Computed values

Compound	Space group	System	Theory	Remark	Result	measured
Se7Y4Zn	Cm	-	GGA-PBEsol	-	direction-averaged hole mass mh (harmonic mean) 0.504 m_0; polycrystalline shear modulus in the Voigt-Reuss-Hill approximation 29.92 GPa; Young's modulus (Voigt–Reuss–Hill average) 78.34 GPa; Poisson's ratio (Hill) 0.309; vL (polycrystal) 4.383 km s⁻¹	-
RbRhS2	R-3m	-	SevenNet-0 (machine-learned potential)	-	polycrystalline shear modulus in the Voigt-Reuss-Hill approximation 26.40 GPa; Young's modulus (Voigt–Reuss–Hill average) 68.19 GPa; elastic stiffness c11 99.62 GPa; elastic stiffness c12 45.13 GPa; elastic stiffness c13 29.25 GPa; elastic stiffness c33 87.80 GPa	-
Cu4S4Zr	I-42m	+1.6% biaxial strain in the (110) plane	GGA-PBEsol	-	static εr 10.4	-
AlCr8In	P-1	-	r²SCAN	not the ground state; doubtful	D_calc 7.449 g/cm3; average nearest-neighbor distance 2.453 Å; unit-cell parameter a 4.843 Å; unit-cell parameter b 4.846 Å; c-axis lattice parameter 5.822 Å; average distance between Al and its 14 nearest neighbours 2.710 Å	-
AlAsGaIn2P3	Cm	+0.5% biaxial strain in the (010) plane	GGA-PBEsol	-	E_strain 0.522 meV/atom; mean biaxial stress (tension positive) 0.716 GPa	-
SeTe3Zn4	P-4m2	-	r²SCAN	-	V/N 27.0 Å^3/atom	-
PtRuNi2Si2	P4mm	-	HSE	-	lowest optical phonon frequency at Γ (imaginary shown as negative) 111.5 cm^-1	-
2H-AlCuO2	P63/mmc	+0.8% biaxial strain in the (10-10) plane	HSE	-	V/N 10.1 Å^3/atom	unstrained AlCuO2 (P63/mmc): volume = 9.99 Å³/atom (diffraction)